Simulation summary

[DFT-PBEsol] ScZrCu4Ga2 in P-6m2: E_form = -0.39 eV/atom
[DFT (LDA)] Ga₆Al₂As₇Sb in Pmm2, orthorhombic, neutral As monovacancy (site 2 of 4), 32-atom supercell (remark: doubtful): total spin magnetic moment of the cell = 0.000 μ_B, largest atomic spin magnetic moment = 0.000 μ_B
[N12-SX] ZrV2O7 in Pa-3, W substituting for Zr, 1 in 4 (remark: doubtful: the k-mesh, or the interpolation on it, may be too coarse): calculated largest energy gap near the Fermi level = 2.740 eV; vs measured: undoped ZrV2O7 (Pa-3): optical gap = 2.05 eV (ceramic, 298 K, UV-vis absorption)
[DFT-r2SCAN] ScTiNi in Pnma, orthorhombic, (001) surface, t_film = 11.0 Å: work function Φ = 2.92 eV
[DFT (LDA)] PtSe₂ in C2/m, monoclinic: N(E) within ~0.4 eV of EF = 0.195 states/eV per atom
[DFT-r2SCAN] AgSi₂Bi₃ in Cc, monoclinic: N(E) within ~0.4 eV of EF = 0.172 states/eV per atom
[HISS] Fe6Co5Pd in P-3m1, Au substituting for Co (site 3 of 3), 1 in 15 (remark: doubtful: the cells may be in different spin or electronic states, so their differences needn't come from the stated change): N(E) within ~0.4 eV of EF = 0.255 states/eV per atom, spin polarization near the Fermi level = -24.74 %, total spin magnetic moment of the cell = 87.26 μ_B, largest atomic spin magnetic moment = 3.520 μ_B
[DFT-PBEsol] y-Y₂Si₂O₇, substitutional Br impurity at the O site (site 3 of 5), substituted fraction x = 1/28: calculated largest energy gap near the Fermi level = 2.902 eV, calculated E_gap (HOMO-LUMO) = 0.714 eV
[PBEsol+DMFT] Fe₃Al in Cmcm, orthorhombic: highest long-lived on-site d-electron moment in the paramagnetic (PM) phase = 1.384 μ_B, largest instantaneous d-electron local moment = 2.138 μ_B, effective mass enhancement = 3.392
[DFT-r2SCAN] ZrTi₂N₄ in Cmcm, orthorhombic, substitutional Ta impurity at the Ti site, substituted fraction x = 1/12: energy of substitution = -0.07 eV
[HISS] MnC₂O₆ in R3̄, rhombohedral: largest atomic spin magnetic moment = 2.842 μ_B
[vdW-DF2] HfZr₃Co₄Zn₄ in Cm, monoclinic: N(E) within ~0.4 eV of EF = 0.625 states/eV per atom
[DFT-PBEsol] MgZr₂Au₃, (101) slab, approximately 12 Å in thickness, {301}-oriented in the parent tetragonal frame, mercury in place of the outermost gold: N(E) within ~0.2 eV of EF = 0.823 states/eV per atom
[DFT (LDA)] Ti₂Sn in P6₃/mmc, hexagonal, substitutional Bi impurity at the Ti site (11-fold site), substituted fraction x = 1/24: N(E) within ~0.4 eV of EF = 1.004 states/eV per atom
[DFT-HSE06] ordered Mg₀.₅Cd₀.₅Te in Pmn2₁, orthorhombic, neutral Mg monovacancy, 32-atom supercell: total spin magnetic moment of the cell = 2 μ_B, largest atomic spin magnetic moment = 0.297 μ_B
[DFT-r2SCAN] Cd₂ZnTe₃ in P1, triclinic, substitutional Cu impurity at the Zn site (site 2 of 2), substituted fraction x = 1/4: energy of substitution = 1.37 eV
[DFT-HSE06] LaAg₂Si₂ in I4/mmm, tetragonal, (100) surface, t_film = 8.5 Å (remark: doubtful: it includes the strain energy of another functional's geometry): E_surf = 1.39 J/m^2
[DFT-HSE06] A15 Fe in Pm3̄n, cubic, (001) surface, t_film = 7.2 Å (remark: doubtful: it includes the strain energy of another functional's geometry): E_surf = 2.00 J/m^2; vs measured: Fe (bcc, Im-3m): mean surface energy = 2.1 J/m²
[DFT-HSE06] rock-salt PbPo: a-axis lattice constant = 6.644 Å, calculated density = 9.425 g/cm3, mean distance to the closest neighbouring atom = 3.322 Å, shortest interatomic contact = 3.322 Å; vs measured: a = 6.59 Å (diffraction), density = 9.6 g/cm³ (halite)
[PET-OMat-S (machine-learned potential)] Fe₃Ge in Fm3̄m, cubic, substitutional Bi impurity at the Ge site, substituted fraction x = 1/8: energy of substitution = 2.56 eV
[DFT-r2SCAN] YScIn₂N₄ in P2₁/m, monoclinic, substitutional Zr impurity at the Y site, substituted fraction x = 1/4: energy of substitution = 0.84 eV
[DFT-r2SCAN] NiAl₂ in I4/mmm, tetragonal: a-axis lattice constant = 3.997 Å, c-axis lattice parameter = 11.19 Å, calculated density = 4.187 g/cm3, mean distance to the closest neighbouring atom = 2.425 Å, shortest interatomic contact = 2.395 Å
[HSE12s] AgSnCl₃ in R3̄, rhombohedral, (0001) surface, t_film = 12.0 Å: calculated direct band gap = 4.045 eV
[r²SCAN+rVV10] Co₂ZnSi in P4/mmm, tetragonal, (110) surface, t_film = 11.4 Å: E_surf = 2.35 J/m^2
[DFT-PBEsol] Na₂TiF₆ in P3̄1m, trigonal: threshold energy for strong absorption (10 per micrometer) = 4.965 eV, reflectivity R(λ = 589 nm) = 5.503 %, RI at 589 nm = 1.613, k at 589 nm = 0.000, RI at 193 nm = 1.237, k at 193 nm = 0.187; vs measured: Na2TiF6 (hexagonal, P321): refractive index = 1.419 (at 589 nm, in the basal plane)
[r²SCAN+SOC] BaLa₃ in R3̄m, rhombohedral, (101̄0) surface, t_film = 10.8 Å: work function Φ = 2.62 eV
[PET-OMat-S (machine-learned potential)] Mg₄ZrZn₅ in P4/mmm, tetragonal: lowest ω_opt(Γ) (< 0 if imaginary) = 56.98 cm^-1
[DFT-PBEsol] BaMgO₂ in P4/nmm, tetragonal, (100) surface, t_film = 11.8 Å: E_surf = 0.91 J/m^2
[DFT-r2SCAN] SrV₂O₆ in C2/m, monoclinic, (110) surface, t_film = 13.4 Å (remark: doubtful: the cells may differ in a second way, such as a distortion that only some of them made, so their differences needn't come from the stated change): valence band maximum below the vacuum level = 6.90 eV
[DFT-r2SCAN] CoBr2 in P-3m1, sheet, 4 layers: largest atomic spin magnetic moment = 2.606 μ_B
[MACE-MPA-0 (machine-learned potential)] MgZnVO₄ in Imma, orthorhombic: ΘD (elastic) = 541.6 K
[HISS] BaMg₅Pt₂ in Immm, orthorhombic, (010) surface, t_film = 12.2 Å (remark: doubtful: it includes the strain energy of another functional's geometry): E_surf = 0.72 J/m^2